DFT-PBEsol predicts that V₃TaTi₂C₄ in P3̄m1 (at 16 GPa) has a cell volume per atom of 10.6 A^3/atom.
MACE-MPA-0 (machine-learned potential) predicts that Pt₅Au in C2/m (at 16 GPa) has a cell volume per atom of 15.1 A^3/atom.
r²SCAN+rVV10 predicts that ordered GeSe₀.₅Te₀.₅ in R3m (55% unlike-species pairs, R3m ordering) has a cell volume per atom of 27.0 A^3/atom.
DFT-r2SCAN predicts that WAg5Zn4 in P4/mmm has a cell volume per atom of 15.6 A^3/atom.
rev-vdW-DF2 gives Sc₂SnSe₄ in R3̄m a cell volume per atom of 25.1 A^3/atom.
EAM (force field) predicts that Ag₅Pd₄ in Immm (-3% isotropic strain within the (100) plane) has a cell volume per atom of 15.5 A^3/atom.
DFT-r2SCAN predicts that Sn₆Cu₃Pd₂Co in P3m1 has a cell volume per atom of 18.8 A^3/atom.
DFT-r2SCAN gives Ba6Sr5CaMg4 in C2/m a cell volume per atom of 49.5 A^3/atom.
MACE-MPA-0 (machine-learned potential) predicts that TaCs₃S₄ in I4̄2m has a cell volume per atom of 43.6 A^3/atom. Measurements on TaCs3S4 (Pnma) find a volume of 35.46 Å³/atom (153 K, diffraction).
r²SCAN+D3(BJ) gives Po₃AsP in P2/c a cell volume per atom of 29.5 A^3/atom.
DFT-PBEsol gives Ni₆FeHf in P4/mmm (uniaxial [001] strain of -1%) a cell volume per atom of 11.5 A^3/atom.
DFT-PBEsol predicts that ZrCu3S4 in P-43m has a cell volume per atom of 20.3 A^3/atom.
DFT-r2SCAN predicts that Ga₂ZnY₃ in I4/mmm (-1.5% isotropic strain within the (001) plane) has a cell volume per atom of 22.3 A^3/atom.
PET-OMat-S (machine-learned potential) gives Mg₃Be₂Se₂Te₃ in R3m (-1% isotropic strain within the (0001) plane) a cell volume per atom of 26.5 A^3/atom.
rVV10 gives C₂₄H₁₀F₂₄N₁₀Rh₂ in P1̄ (at 0.5 GPa) a cell volume per atom of 11.6 A^3/atom. Experiment gives C24H10F24N10Rh2 (P-1) at ambient pressure a volume of 12.58 Å³/atom (100 K, diffraction).
r²SCAN+rVV10 gives RhCsS₂ in R3m a cell volume per atom of 22.2 A^3/atom.
MACE-MPA-0 (machine-learned potential) predicts that LiScNiSi in F-43m has a cell volume per atom of 13.4 A^3/atom.
DFT-PBEsol gives PdZr₃Si₃ in C2/m (+3% isotropic strain within the (001) plane) a cell volume per atom of 17.6 A^3/atom.
r²SCAN+D3(BJ) predicts that C₂HgN₂Se₂ in P2₁/c (uniaxial [010] strain of -1%) has a cell volume per atom of 21.2 A^3/atom.
DFT-PBEsol gives AgPS in Pnma (at 1 GPa) a cell volume per atom of 19.8 A^3/atom.
SevenNet-l3i5 (machine-learned potential) predicts that Ta3Pb in I-42m (-4.5% biaxial strain in the (110) plane) has a cell volume per atom of 19.7 A^3/atom.
DFT (LDA) predicts that WAs in Cmcm has a cell volume per atom of 15.5 A^3/atom.
DFT-r2SCAN gives SZO in Cmcm a cell volume per atom of 14.0 A^3/atom. Measurements on SrZrO3 (Pnma) find a volume of 13.79 Å³/atom (diffraction).
PET-OMat-S (machine-learned potential) predicts that Sn₂FeNb₆ in P6̄2m has a cell volume per atom of 18.5 A^3/atom.
PET-OMat-S (machine-learned potential) gives SnAl₄SiSe₂ in I4̄ a cell volume per atom of 25.8 A^3/atom.
PET-MAD-S 1.6 (machine-learned potential) predicts that BaGeBi₂ in Cmcm (remark: doubtful: it relaxed to a cell whose proportions differ from the given one's by over 8%) has a cell volume per atom of 32.3 A^3/atom.
MACE-MPA-0 (machine-learned potential) predicts that LiIO3 in P63 (+2% uniaxial strain along [0001]) has a cell volume per atom of 14.1 A^3/atom. Experimentally, unstrained LiIO3 (P63) has a volume of 13.44 Å³/atom (diffraction).
DFT-r2SCAN gives W₇Ta in P4/mmm (+2% isotropic strain within the (100) plane) a cell volume per atom of 16.5 A^3/atom.
MACE-MPA-0 (machine-learned potential) gives Cu₄W₃NbTi₄ in Amm2 a cell volume per atom of 15.1 A^3/atom.
DFT-r2SCAN predicts that InCs₂Sb in P2₁/m (uniaxial [010] strain of -0.5%) has a cell volume per atom of 49.6 A^3/atom.
r²SCAN+D3(BJ) gives carbon dioxide phase III (at 6 GPa) a cell volume per atom of 10.8 A^3/atom. In the lab, CO2 (Pa-3) at ambient pressure shows a volume of 14.82 Å³/atom (150 K, diffraction).
DFT-r2SCAN gives Al₅GaInAs₇ in R3m a cell volume per atom of 23.6 A^3/atom.